Calculated properties

We ran PBEsol on ordered Ge1.5Si1.5N4 (space group R3) (-2.4% equibiaxial strain in (10-10), other strain components zero) (remark: doubtful) and found that its hole effective mass (harmonic mean over directions) is 1.380 m_e and its energy relative to the unstrained structure is 22.00 meV atom⁻¹. When Li2ZnAl (space group Fm-3m) is calculated with PBE, the average DOS within approximately ±0.2 eV of the Fermi level is 0.279 states/eV per atom, the G_Hill is 21.58 GPa, the E_VRH is 54.71 GPa, the elastic tensor component C11 is 43.75 GPa, the elastic tensor component C12 is 37.04 GPa and the elastic tensor component C44 is 56.84 GPa. When TiNbN2 (space group P4/mmm) is calculated with PBE, the ΔH_f is -1.4 eV atom⁻¹. We ran PBEsol on C14 HfFe2 (space group P63/mmc) and found that its average DOS within approximately ±0.4 eV of the Fermi level is 0.972 states/eV per atom, its spin polarization near the Fermi level is -8.51 % and its maximum atom-resolved spin moment is 1.622 Bohr magnetons. When RhCo (space group R-3m) is calculated with r2SCAN, the average DOS within approximately ±0.2 eV of the Fermi level is 1.025 states/eV per atom, the mean Fermi velocity ⟨v_F⟩ is 4.203 10⁵ m/s, the spin polarization near the Fermi level is -62.92 % and the maximum atom-resolved spin moment is 2.112 Bohr magnetons. When ScGaIn2O6 (space group R3) (under +3.6% shear between [11-20] and [0001]) is calculated with PBEsol, the nearest-neighbor distance averaged over all atoms is 2.026 Å, the shortest Ga–neighbor distance in the first coordination shell is 1.958 Å and the longest Ga bond length in the first coordination shell is 2.136 Å. We ran revPBE on FeCo2Ni (space group P4mm) and found that its net magnetic moment μ is 1.6 Bohr magnetons per atom. We ran PBEsol on Pd3Ir (space group Pm-3m) and found that its calculated band gap E_g is 0.0 eV. We ran PBEsol on VTi3Si2Ge2 (space group Pm) (+1.2% biaxial strain in the (010) plane) and found that its average DOS within approximately ±0.2 eV of the Fermi level is 0.532 states/eV per atom, its energy relative to the unstrained structure is 3.154 meV atom⁻¹ and its mean in-plane stress σ_∥ (positive = tensile) is 2.881 GPa. We ran PW91 on vacancy-ordered double perovskite caesium hexachloroplumbate(IV) (space group Fm-3m) (at p = 1.5 GPa) and found that its average volume per atom is 31 A^3/atom. Measurements on Cs2PbCl6 (Fm-3m) at ambient pressure find a volume of 31.38 Å³/atom (diffraction). We ran PBE on B2 ZrRu (space group Pm-3m) and found that its average DOS within approximately ±0.2 eV of the Fermi level is 0.305 states/eV per atom, its mean Fermi velocity ⟨v_F⟩ is 6.495 10⁵ m/s, its unscreened plasma energy averaged over polarisation directions is 4.954 eV and its direction-averaged ρλ is 15.74 10⁻¹⁶ Ω m². When wurtzite CdTe (space group P63mc) is calculated with PBEsol, the effective mass of electrons is 0.06 m_e. Experimentally, CdTe (F-43m) has an electron mass of 0.111 m_e. When NbRuCo3Cu3 (space group P-4m2) is calculated with SevenNet-l3i5 (machine-learned potential) (remark: without LO-TO splitting), the highest-frequency Γ mode without LO–TO splitting is 241 cm^-1. When TaNbO5 (space group P2/m) is calculated with MACE-MPA-0 (machine-learned potential), the average volume per atom is 14 A^3/atom. When BiVN2Br2 (space group Amm2) is calculated with AM05, the net magnetic moment μ is 0.0 Bohr magnetons per atom. When Si5GeP8 (space group Cc) is calculated with r2SCAN, the effective mass of electrons is 0.44 m_e. When CdI2-type hafnium(IV) sulfide is calculated with PBE+D3(BJ), the average volume per atom is 22 A^3/atom. We ran LDA on MnTa (space group Cmmm) and found that its net magnetic moment μ is 0.0 Bohr magnetons per atom. We ran GW (G0W0 from PBE) on hexagonal boron nitride (-0.75% (0001) biaxial strain) and found that its calculated minimum direct band gap is 4.994 eV. Measurements on BN (hexagonal (layered), P63/mmc) find a smallest direct gap of 6.42 eV (film, 300 K, photocurrent excitation spectroscopy). We ran PBEsol on Hf2ZrSnO8 (space group Pm) and found that its avg. NN distance at the Sn site (7 neighbors) is 2.164 Å. When Cd4Zn3S7 (space group Imm2) is calculated with PET-OMAD-S+D3(BJ) (machine-learned potential), the G_Hill is 22.28 GPa, the E_VRH is 60.44 GPa, the Poisson's ratio ν_H in the Hill approximation is 0.356, the polycrystalline P-wave velocity is 4.568 km s⁻¹, the polycrystalline transverse sound velocity is 2.158 km s⁻¹ and the θ_D from the mean sound velocity is 259.7 K. We ran PBEsol on K4CdP2 (space group R-3m) (-0.8% uniaxial strain parallel to [11-20]) (remark: doubtful) and found that its low-frequency dielectric constant is 8. We ran rVV10 on Cs2SnBr6 (space group Fm-3m) (on the lattice of Cs2SnI6) and found that its calculated minimum direct band gap is 1.248 eV. When Fe2Co3Ni3 (space group P4mm) (+0.5% uniaxial strain parallel to [001]) is calculated with PBEsol, the cell parameter a is 3.480 Å, the c-axis lattice parameter is 6.996 Å, the volumetric mass density is 9.105 g/cm3, the nearest-neighbor distance averaged over all atoms is 2.455 Å, the shortest Fe–neighbor distance in the first coordination shell is 2.446 Å and the longest Fe bond length in the first coordination shell is 2.487 Å. When Zr3VTi4Si8 (space group Pmm2) is calculated with r2SCAN, the average DOS within approximately ±0.4 eV of the Fermi level is 0.499 states/eV per atom. We ran r2SCAN on α-PbO2-type SnO2 (space group Pbcn) (-2.25% uniaxial strain along [100]) and found that its lowest zone-center optical phonon frequency (negative if imaginary) is 146.1 cm^-1, its ⟨ε_∞⟩ is 4.194 and its directionally averaged long-wavelength refractive index is 2.048. Experimentally, unstrained SnO2 (rutile, P42/mnm) has an electronic permittivity of 4. Experimentally, unstrained SnO2 (tetragonal, P42/mnm) has a refractive index of 1.997 (293 K). When Cd2SSe (space group P3m1) (+1% uniaxial strain along [0001]) is calculated with LDA, the average volume per atom is 26 A^3/atom. When SnRuAs2 (space group R3m) (at p = 1 GPa) is calculated with PBE, the average volume per atom is 24 A^3/atom. When PtNiGeSi (space group Pm) (+3% equibiaxial strain in (001), other strain components zero) is calculated with PBE, the average DOS within approximately ±0.2 eV of the Fermi level is 0.361 states/eV per atom, the energy relative to the unstrained structure is 26.07 meV atom⁻¹ and the mean in-plane stress σ_∥ (positive = tensile) is 8.913 GPa. When InAlPAs (space group R3m) (+2% (10-10) biaxial strain) is calculated with PBEsol, the cell parameter a is 4.052 Å, the c-axis lattice parameter is 20.50 Å, the volumetric mass density is 4.164 g/cm3, the nearest-neighbor distance averaged over all atoms is 2.488 Å, the shortest As–neighbor distance in the first coordination shell is 2.478 Å and the longest As bond length in the first coordination shell is 2.588 Å. We ran GFN1-xTB (tight binding) on Ga6NP5 (space group C222) (remark: without LO-TO splitting) and found that its highest-frequency Γ mode without LO–TO splitting is 360 cm^-1. When MnFePdNi5 (space group P4/mmm) is calculated with PBEsol, the average volume per atom is 11 A^3/atom.